DFT results

We ran N12 on Al3BP3Sb in #156 and found that its electronic density of states near the Fermi level (within about 0.2 eV) is 0.152 states/eV per atom.

When TaZr2 in Cmmm is calculated with PBEsol, the electronic density of states near the Fermi level (within about 0.2 eV) is 1.723 states/eV per atom, the direction-averaged ωp is 5.954 eV and the ρ × λ (directional average) is 5.695 10⁻¹⁶ Ω m².

We ran r2SCAN on Ga2Cu3Y in #65 (with the lattice vectors of YCu3Al2) and found that its electronic density of states near the Fermi level (within about 0.2 eV) is 0.337 states/eV per atom, its direction-averaged ωp is 5.861 eV and its ρ × λ (directional average) is 11.57 10⁻¹⁶ Ω m².

We ran PBEsol on AgAuZr2 in #65 (with the lattice vectors of Zr2AuZn) and found that its electronic density of states near the Fermi level (within about 0.2 eV) is 0.963 states/eV per atom, its average band velocity magnitude at EF is 5.177 10⁵ m/s, its direction-averaged ωp is 6.712 eV and its ρ × λ (directional average) is 6.634 10⁻¹⁶ Ω m².

We ran PBEsol on GaCuCaSr in #38 and found that its electronic density of states near the Fermi level (within about 0.2 eV) is 0.812 states/eV per atom, its average band velocity magnitude at EF is 3.932 10⁵ m/s, its GH is 10.28 GPa, its E_VRH is 27.85 GPa, its direction-averaged ωp is 4.225 eV and its ρ × λ (directional average) is 14.43 10⁻¹⁶ Ω m².

When C49 zirconium disilicide (under uniaxial strain of +3% in the [100] direction) is calculated with WC, the electronic density of states near the Fermi level (within about 0.2 eV) is 0.284 states/eV per atom.

We ran r2SCAN on gamma′-trinickel aluminide (ε_biax = +0.8% in the (001) plane) and found that its electronic density of states near the Fermi level (within about 0.2 eV) is 0.561 states/eV per atom, its average band velocity magnitude at EF is 3.129 10⁵ m/s, its spin polarization P close to the Fermi level is -62.69 %, its maximum atom-resolved spin moment is 0.354 μ_B, its strain energy is 1.037 meV/atom and its average in-plane normal stress (+ tensile, − compressive) is 1.809 GPa. When unstrained Ni3Al (cubic Cu3Au type (L1_2), Pm-3m) is measured, the ordered moment is 0.075 μB (for Ni, magnetisation).

We ran r²SCAN+SOC on MAX-phase GaV2C (under uniaxial strain of +1.2% in the [11-20] direction) and found that its electronic density of states near the Fermi level (within about 0.2 eV) is 0.564 states/eV per atom, its strain energy is 1.520 meV/atom and its uniaxial stress σ (positive in tension) is 3.469 GPa.